Calculated properties

CGeSe4 [C2/m, No. 12], at 3 GPa by DFT-PBEsol → a 10.61 Å, b 6.145 Å, unit-cell edge length c 8.144 Å, D_calc 5.013 g/cm3, avg. NN distance r_NN 2.033 Å, min. Se–1NN distance 1.827 Å
SbGaSe2Te, sheet by DFT-PBEsol → a 3.914 Å, avg. NN distance r_NN 2.750 Å, distance between the outermost atomic planes 6.572 Å
tetragonal HfO2, -1% biaxial strain in the (001) plane by DFT-PBEsol → a 3.517 Å, unit-cell edge length c 5.154 Å, D_calc 10.97 g/cm3, avg. NN distance r_NN 2.047 Å, min. O–1NN distance 2.047 Å, maximum first-shell O–neighbour separation r_max 2.047 Å; vs measured: unstrained HfO2 (phase not stated): density = 10.2 g/cm³
Nb-Ru compound NbRu [P4/mmm, No. 123] by DFT-r2SCAN → a 3.055 Å, unit-cell edge length c 3.383 Å, D_calc 10.21 g/cm3, avg. NN distance r_NN 2.743 Å; vs measured: a = 3.11 Å (β' martensite, tetragonal, intermediate-temperature phase)
CMnO3 [R-3c, No. 167], at 5 GPa by DFT-PBEsol → a 4.727 Å, unit-cell edge length c 15.01 Å, D_calc 3.944 g/cm3, avg. NN distance r_NN 1.461 Å, average of the 6 shortest interatomic distances from the Mn site 2.139 Å; vs measured: CMnO3 (hexagonal, R-3c) at ambient pressure: density = 3.7 g/cm³ (298 K); CMnO3 (rhodochrosite, R-3c) at ambient pressure: a = 4.768, c = 15.635 Å (single crystal, X-ray diffraction)
fcc Ti by DFT-PBE → a 4.109 Å, D_calc 4.584 g/cm3, avg. NN distance r_NN 2.905 Å; vs measured: Ti (P63/mmc): density = 4.5 g/cm³ (wire); Ti (fcc, Fm-3m): a = 4.116 Å (film, nanostructure, nanocrystalline, ECR plasma sputtered on NaCl, X-ray and electron diffraction)
strontium calcium titanium oxide (Sr2CaTi3O9) [Cmmm, No. 65], +2% uniaxial strain along [010] by DFT (LDA) → a 5.406 Å, b 16.63 Å, unit-cell edge length c 3.830 Å, D_calc 4.851 g/cm3, avg. NN distance r_NN 2.081 Å, min. Ca–1NN distance 2.703 Å
ordered Cd2P3I0.5Cl0.5 [C2, No. 5], -0.8% biaxial strain in the (010) plane by DFT-r2SCAN → a 8.126 Å, b 9.292 Å, unit-cell edge length c 7.506 Å, D_calc 4.748 g/cm3, avg. NN distance r_NN 2.428 Å, min. P–1NN distance 2.184 Å
lithium silver oxide (Li2Ag4O3) [P-3m1, No. 164], at 6 GPa by DFT-PBEsol → a 3.006 Å, unit-cell edge length c 13.40 Å, D_calc 7.810 g/cm3, avg. NN distance r_NN 2.130 Å, min. Li–1NN distance 1.870 Å, maximum first-shell Li–neighbour separation r_max 1.870 Å
Ag2O3 [Pn-3m] by DFT (LDA) → a 4.937 Å, D_calc 7.277 g/cm3, avg. NN distance r_NN 2.138 Å; vs measured: Ag2O3 (Fdd2): density = 7.084 g/cm³
yttrium oxide (Y2O3) [R-3c, No. 167], at 2 GPa by DFT-PBEsol → a 5.736 Å, unit-cell edge length c 14.82 Å, D_calc 5.327 g/cm3, avg. NN distance r_NN 2.214 Å, average of the 6 shortest interatomic distances from the Y site 2.270 Å; vs measured: Y2O3 (cubic, Ia-3) at ambient pressure: density = 5.03 g/cm³ (theoretical density)
Ag3Sb [Pmmn], +3% biaxial strain in the (010) plane by DFT-PBEsol → a 4.941 Å, b 5.743 Å, unit-cell edge length c 5.409 Å, D_calc 9.636 g/cm3, avg. NN distance r_NN 2.865 Å, min. Sb–1NN distance 2.873 Å; vs measured: Ag3Sb (Pmmn): a = 4.85, b = 5.99, c = 5.24 Å (diffraction, on the paper's own axes); unstrained Ag3Sb (dyscrasite): density = 9.74 g/cm³ (given as specific gravity)